Calculated properties

crystal  symmetry  theory  volume [Å^3/atom]  experiment
Sr2TmTaO6  P21/c  GGA-PBE  14.1  volume = 13.90 Å³/atom (diffraction)
UPd2Ga  Pnma  r²SCAN  18.8  -
HeCs2SiF6  Immm  r2SCAN0  19.4  -
Cu4O9Rb5  Immm  r²SCAN  19.9  -
CsI3Sr  Cmcm  r2SCAN+rVV10  46.5  -
AsMn2V  Fm-3m  GGA-PBE  11.7  -
Ca2VO4  P-1  r2SCAN+U  12.0  -
Li2O4SrTi  I-4  r2SCANh  13.5  -
Cl6InTl3  C2/m  HSEsol  30.5  -
Sc6CoBi2  P-62m  r²SCAN  22.8  -
CuPbYb  P63/mmc  r²SCAN  22.5  -
KNa2P2Rb3  P-4m2  r2SCAN+rVV10  28.4  -
MnTa2O5F2  I-4m2  r2SCAN+U  14.0  -
Co2FePt  P4/mmm  GGA-PBE  12.5  -
K2Na3Te3  I4/m  r2SCAN+rVV10  31.6  -
Br4CoCu  P-42c  r2SCAN+rVV10  27.6  -
WCrB4  P6/mmm  r²SCAN  8.3  -
MnCl2F  C2/c  r2SCAN+U+rVV10  19.7  -
BrInSe  R3m  r2SCAN+rVV10  28.4  -
LiEuP  P63/mmc  r2SCAN+rVV10  20.3  -
Sr2FeWO6  P21  r2SCAN+U  13.0  Sr2FeWO6 (P21/c): volume = 12.57 Å³/atom (diffraction)
N4Nb3  I-43d  r²SCAN  9.9  -
Rh7Sc8  Pm-3m  r²SCAN  17.6  -
Bi2Sc2Hf3S12  P1  r2SCAN+rVV10  23.3  -
In3Ta5  P4/mmm  GGA-PBE  21.5  -
B2 IK  -  r2SCAN+rVV10  38.1  IK (Fm-3m): volume = 44.09 Å³/atom (diffraction)
Cd3Zn  R-3m  r²SCAN  20.4  -
Ba2FeRuO6  R-3m  r²SCAN  13.3  -
B3LaO6  P1  r²SCAN  10.5  B3LaO6 (C2/c): volume = 10.53 Å³/atom (diffraction)
N2TaTl  I-42d  r2SCAN+rVV10  18.6  -
W2InC  P63/mmc  r²SCAN  14.6  -
BaBeF4  Pnma  PBE0  14.0  volume = 13.86 Å³/atom (diffraction)